First-principles data

RPBE gives InGaPSb [R3m] a calculated band gap of 0.00 eV.

PBEsol gives Cd2NF [R-3m] a calculated band gap of 0.00 eV. As measured, Cd2NF (alloy, Fm-3m) has an optical gap of 2.48 eV (298 K, UV-vis diffuse reflectance).